tetragonal YFe<sub>2</sub>GeP (space group I4mm) by DFT (r2SCAN) -> formation energy -0.6 eV/atom
CN (space group Pnnm) by RPA@r²SCAN -> formation energy 0.4 eV/atom
orthorhombic Cu<sub>2</sub>GaAlTe<sub>4</sub> (space group Fmm2) by hybrid DFT (HSE06) -> calculated band gap 1.1 eV [measured: Cu2GaAlTe4 (alloy, I-42d): band gap = 1.45 eV (nanostructure)]
monoclinic MnPd<sub>3</sub>Pt<sub>2</sub> (space group C2) by DFT (r2SCAN) (remark: not the ground state) -> Poisson's ratio (Hill average) 0.354, longitudinal speed of sound in a polycrystal 4.448 km/s, transverse speed of sound in a polycrystal 2.115 km/s, elastic Debye temperature 287.2 K
trigonal MgRh<sub>2</sub>Zn<sub>3</sub>Si<sub>2</sub> (space group P3m1), V<sub>Si</sub><sup>0</sup> defect (site 1 of 2), 32-atom supercell, elemental reference states by DFT-PBEsol -> formation energy 2.3 eV
trigonal HfNiAuAl (space group P-3m1), (10-10) facet, film 3.7 angstroms in thickness by WC -> calculated band gap 0.0 eV
MgCr4S8 (space group R-3m), Fe substituting for Cr (site 2 of 2), 1 in 8 by HISS -> density of states within about 0.4 eV of the Fermi level 0.077 states/eV per atom, spin polarisation near the Fermi level 83.70 %, net spin moment of the cell 20 μB, largest spin moment on one atom 2.997 μB
tetragonal NbCo<sub>4</sub>Al<sub>5</sub> (space group P4/mmm), Co<sub>Al</sub><sup>0</sup> defect (site 1 of 3), 40-atom supercell, elemental reference states by mBEEF (remark: doubtful: it includes the strain energy of another functional's geometry) -> formation energy 1.4 eV